orthorhombic Ti3Ga(100) (Pmmn), d_slab = 6.9 Å by r²SCAN+rVV10 -> calculated bandgap energy 0.00 eV
tetragonal Rb2TeCl6(101) (I4/m), d_slab = 11.8 Å by mBEEF -> calculated bandgap energy 3.10 eV [experimental value: bulk Rb2TeCl6 (Fm-3m): optical gap 2.38 eV (300 K, diffuse reflectance)]
tetragonal Mg2Zr2Zn (I4/mmm) by r²SCAN+D3(BJ) -> calculated bandgap energy 0.00 eV
trigonal NaAg2TlSe2(11-20) (P-3m1), d_slab = 6.7 Å by HISS+SOC -> calculated bandgap energy 1.71 eV
orthorhombic TaPt5(100) (Cmmm), d_slab = 9.8 Å by EV93 -> calculated bandgap energy 0.00 eV
hexagonal LaAu2In(11-20) (P63/mmc), d_slab = 12.0 Å by r²SCAN+D4+SOC -> calculated bandgap energy 0.00 eV
hcp Au (P63/mmc), (11-20) surface, 8.6 Å film by DFT (LDA) -> calculated bandgap energy 0.00 eV [experimental value: bulk Au (Fm-3m): band gap 0 eV (a metal, no gap)]
rhombohedral MgHg3S3Se(11-20) (R3m), d_slab = 10.4 Å by hybrid DFT (HSE06) -> calculated bandgap energy 1.62 eV
Fe5Pt5Pd2, (100)-oriented film, approximately 12 Å thick, indexed in the ordered unit cell, with Mn on the outermost Fe sites by DFT (r2SCAN) -> calculated bandgap energy 0.00 eV
orthorhombic W4Mo4Cr(010) (Fmmm), d_slab = 18.7 Å by DFT-PBEsol -> calculated bandgap energy 0.00 eV
orthorhombic Ag7Zn2Ga2(010) (Imm2), d_slab = 11.7 Å by hybrid DFT (HSE06) -> calculated bandgap energy 0.00 eV
wurtzite CdTe(10-10), d_slab = 15.8 Å by r²SCAN+rVV10 -> calculated bandgap energy 1.52 eV [experimental value: CdTe (wurtzite, P63mc): band gap 1.53 eV (nanostructure, micro-photoluminescence)]